HSE06 gives UCu2P2O10 (C2/m) (biaxially strained by +2% in the (010) plane) a calculated direct band gap of 3.879 eV and a maximum local spin moment of 0.788 Bohr magnetons.

revPBE0 predicts that Ca4SSe3 (R-3m) has a calculated direct band gap of 4.786 eV.

vdW-DF-cx gives cubic hafnium(IV) nitride a calculated direct band gap of 0.985 eV. As measured, Hf3N4 (I-43d) has a band gap of 2.05 eV (soft X-ray absorption and emission spectroscopy).

r2SCAN0 gives YAP (yttrium orthoaluminate) (biaxially strained by +1% in the (001) plane) a calculated direct band gap of 8.738 eV.

GW (G₀W₀@HSE06) predicts that Sr2Ge3S8 (C2/m) has a calculated direct band gap of 2.040 eV.

RS-DDH predicts that C22H12S4 (P-1) (at 2 GPa) has a calculated direct band gap of 2.733 eV.

MN12-L gives Mg2ZnBN3 (P6_3/mmc) a calculated direct band gap of 0.915 eV.

PBEsol gives InGa3Al2N6 (R3) (-3% biaxial strain in the (11-20) plane, other dimensions held) a calculated direct band gap of 2.303 eV.